Within MACE-MPA-0 (machine-learned potential), WSiC2 in I-42d is found to have an elastic tensor component C44 of 75.33 GPa. HfSn3O8 in I-42m (at 2.5 GPa) was studied in optB88-vdW, where its direction-averaged hole mass m_h (harmonic mean) equals 1.685 m0. Within PET-MAD-S 1.6 (machine-learned potential), MoTaN2 in #187 is found to have a Hill-averaged shear modulus G_H of 136.3 GPa, a Hill-averaged Young's modulus of 346.4 GPa, an elastic tensor component C11 of 431.1 GPa, an elastic tensor component C12 of 202.0 GPa, an elastic tensor component C13 of 130.6 GPa and an elastic tensor component C33 of 479.1 GPa. Within DFT-PBEsol, a nanosheet of PbCl2 (with the lattice vectors of PbBr2) is found to have an IP of 7.2 eV. Within MS2, PtAgCuAl in #216 is found to have a formation energy of -0.3 eV/atom. YAlO3 in R32 (at 2 GPa) was studied in hybrid DFT (HSE06), where its theoretical E_g equals 6.0 eV. Within SevenNet-0 (machine-learned potential), InGa3AlN5 in #44 is found to have a formation energy of -0.6 eV/atom. Within hybrid DFT (HSE06), GeSSe in #9 is found to have a theoretical minimum direct band gap of 2.906 eV. Within DFT-PBE, Cu2MnHfS4 in #121 (remark: not the ground state) is found to have a formation energy of -0.8 eV/atom. BaSrZr2O6 in #38 was studied in DFT-PBEsol, where its lowest optical phonon frequency at Γ (imaginary shown as negative) equals 56.99 1/cm, its mean electronic dielectric constant ε_∞ equals 4.791 and its n_∞ (orientational average) equals 2.189. Within PET-OMat-S (machine-learned potential), wurtzite InN in #186 ((0001) in-plane biaxial strain of -1.2%) is found to have a lowest optical phonon frequency at Γ (imaginary shown as negative) of 83.34 1/cm. Within revTPSS, B2 CoAl in Pm-3m (at 5 GPa) is found to have a D(E) averaged from about 0.2 eV below to about 0.2 eV above E_F of 0.355 states/eV per atom. Al2InGa3Sb6 in #157 was studied in DFT-PBEsol, where its lattice constant a equals 7.565 Å, its length of lattice vector c equals 7.208 Å, its volumetric mass density equals 5.153 g/cm3, its mean nearest-neighbor separation equals 2.667 Å, its minimum distance from Sb to its nearest neighbors equals 2.647 Å and its largest Sb–ligand distance in the first coordination shell equals 2.815 Å. Within DFT-PBE, Li4Cl3Br in #65 (uniaxially strained by -3% along [100], zero transverse strain) (remark: without LO-TO splitting) is found to have a maximum zone-center phonon frequency (no LO-TO splitting) of 407 1/cm. w-AlN was studied in rVV10, where its volumetric mass density equals 3.172 g/cm3, its mean nearest-neighbor separation equals 1.907 Å, its lattice constant a equals 3.136 Å, its length of lattice vector c equals 5.040 Å and its minimum pair distance r_min around Al sites equals 1.907 Å. Experiment gives it a density of 3.3 g/cm³ (wurtzite, 298 K) and a = 3.111, c = 4.98 Å. Within r2SCAN+D3(BJ), cubic CsPbF3 in Pm-3m is found to have a volume of 22 Å^3/atom. In experiments on CsPbF3 (Pm-3m), the volume is 21.77 Å³/atom (diffraction). ZrTi2TaVN5 in #44 (-4.5% axial strain in the [001] direction) was studied in DFT (LDA), where its net magnetization equals 0.0 μB per atom. LiBiO2 in P4mm (+1.5% biaxial strain in the (100) plane) was studied in MACE-MPA-0+D3(BJ) (machine-learned potential) (remark: doubtful: the cell's symmetry or starting geometry may have kept it from a lower structure), where its E_strain equals 0.118 meV per atom and its mean in-plane stress (negative in compression) equals 0.113 GPa. Within DFT-PBE, hexagonal BaTiS3 in #194 is found to have a lattice constant a of 6.786 Å, a length of lattice vector c of 5.841 Å, a volumetric mass density of 4.011 g/cm3, a mean nearest-neighbor separation of 2.626 Å, a minimum distance from S to its nearest neighbors of 2.434 Å and a largest S–ligand distance in the first coordination shell of 2.434 Å. Experimentally, BaTiS3 (P63/mmc) has a = 6.73, c = 5.829 Å (BaNiO3 type, hexagonal axes, may be orthorhombic). KYPb2O6 in #121 was studied in MACE-MPA-0+D3(BJ) (machine-learned potential), where its volume equals 15 Å^3/atom. Within DFT-PBE, Hf3Nb3SnSb in R3 is found to have a D(E) averaged from about 0.2 eV below to about 0.2 eV above E_F of 1.246 states/eV per atom. Within DFT-PBEsol, BaCuNiAs2 in #119 (remark: doubtful: it includes the strain energy of another functional's geometry) is found to have a formation energy of -0.6 eV/atom. LiMn2S4 in #227 (-1.5% axial strain in the [110] direction) was studied in SevenNet-0 (machine-learned potential), where its volume equals 17 Å^3/atom. Within DFT-PBEsol, NaLiV2Se4 in #10 (+1.5% axial strain in the [001] direction) is found to have a net magnetization of 0.5 μB per atom. Within DFT-PBEsol, LiAgH2 in #166 is found to have a direction-averaged hole mass m_h (harmonic mean) of 0.121 m0, a Hill-averaged shear modulus G_H of 19.63 GPa, a Hill-averaged Young's modulus of 50.63 GPa, an elastic tensor component C11 of 71.93 GPa and an elastic tensor component C12 of 24.40 GPa. WMoN2 in Imm2 (-1% uniaxial strain along [100]) was studied in DFT (r2SCAN), where its lattice constant a equals 2.823 Å, its lattice constant b equals 11.48 Å, its length of lattice vector c equals 4.954 Å, its volumetric mass density equals 12.74 g/cm3, its mean nearest-neighbor separation equals 2.166 Å and its minimum distance from Mo to its nearest neighbors equals 2.170 Å. α-LiAlO2 in #166 ((0001) in-plane biaxial strain of +2.4%) was studied in PBEsol+D3, where its theoretical minimum direct band gap equals 5.902 eV. Li4AsH in #88 was studied in PBE+D3, where its elastic tensor component C13 equals 20.07 GPa, its elastic tensor component C33 equals 77.96 GPa, its elastic tensor component C44 equals 23.24 GPa, its ν_VRH equals 0.323, its aggregate compressional wave velocity V_P equals 4.995 km s⁻¹ and its transverse wave speed c_T in a polycrystalline solid equals 2.552 km s⁻¹. Within DFT-PBE, PbCd2Te3 in #44 is found to have a volume of 41 Å^3/atom. Within rigid-ion Morse (force field), ZnSiO3 ilmenite is found to have a ΔE (vs. Cm phase) of -91.17 meV per atom. Na6GeS in #187 (at p = 4 GPa) was studied in CHGNet 0.3.0 (machine-learned potential), where its volume equals 22 Å^3/atom. Within CHGNet 0.3.0 (machine-learned potential), LiNiO2 in #123 (remark: without LO-TO splitting) is found to have a maximum zone-center phonon frequency (no LO-TO splitting) of 490 1/cm. Experimentally, LiNiO2 (R-3m) has a highest zone-centre phonon of 545 cm⁻¹ (powder, Raman scattering).